Simulation summary

G0W0@r2SCAN predicts that Mg₃SbN (Pm-3m, No. 221) (start: r²SCAN) has a minimum direct G0W0 band gap (r2SCAN starting point) of 1.86 eV and a G₀W₀/r²SCAN gap difference E_g(direct) − E_g(fundamental) of 0.10 eV. Experimentally, Mg3SbN (Pm-3m) has a smallest direct gap of 1.3 eV (film, 295 K, optical absorption onset).

G0W0@r2SCAN predicts that ZnBe₄S₅ (P2₁, No. 4) (start: r²SCAN) has a minimum direct G0W0 band gap (r2SCAN starting point) of 5.63 eV and a G₀W₀/r²SCAN gap difference E_g(direct) − E_g(fundamental) of 0.11 eV.